Calculated properties

GaNaS₂ (P-3m1)
functional: evGW0@r2SCAN
calculated bandgap energy: 3.12 eV

Nb2Sn (Fmmm)
functional: AM05
volume per atom: 18.7 A^3/atom

Nb3As (Pm-3n)
functional: DFT-LDA
volume per atom: 16.4 A^3/atom
expt.: Nb3As (P42/n): volume = 17.22 Å³/atom (diffraction)

Bi₂CaO₆ (P-31m)
functional: rVV10
CBM effective mass: 0.33 m₀